DFT results

La2Ag3Au (space group Pmm2) by DFT-HSE06 -> N(E) within ~0.2 eV of E_F 0.629 states/eV per atom
Zr3Se2Te4 (space group P-3m1), -2.25% biaxial strain in the (0001) plane by r2SCAN+rVV10 -> computed energy band gap 0.00 eV
AgCo2Ti2 (space group P4/mbm), lattice parameters set to Hf2Co2Ag values by DFT (LDA) -> N(E) within ~0.2 eV of E_F 1.015 states/eV per atom
In2Ag2S3Te (space group C2) by PET-OMat-S (machine-learned potential) (remark: without LO-TO splitting) -> highest-frequency Γ mode without LO–TO splitting 284 cm⁻¹
ZnHg2Cd2Se3S2 (space group Cm), -1% biaxial strain parallel to (100) by PET-OMat-S (machine-learned potential) -> cell volume per atom 27.0 Å3/atom
Al2Mg2S3Te2 (space group P-3m1) by rSCAN -> computed smallest direct gap 3.234 eV
MoNb5 (space group P-3m1) by DFT (LDA) -> cell volume per atom 16.9 Å3/atom
C4H8N2S2 (space group C2/c) by rVV10 -> cell volume per atom 9.4 Å3/atom [measured: volume = 9.57 Å³/atom (273 K, diffraction)]
Ti5Co2 (space group C2/c), -1% uniaxial strain along [010] by DFT-r2SCAN -> cell volume per atom 15.2 Å3/atom
Cu2Cr2SbS6 (space group C2/m), moments aligned in the same direction by DFT-r2SCAN -> largest on-site spin moment 2.638 μB
Ti2Nb3MoC4 (space group P3m1) by DFT-PBEsol -> cell volume per atom 12.4 Å3/atom
Rh5Ge (space group C2/m), +3% biaxial strain parallel to (001) by rMS-RPBEl -> N(E) within ~0.2 eV of E_F 1.195 states/eV per atom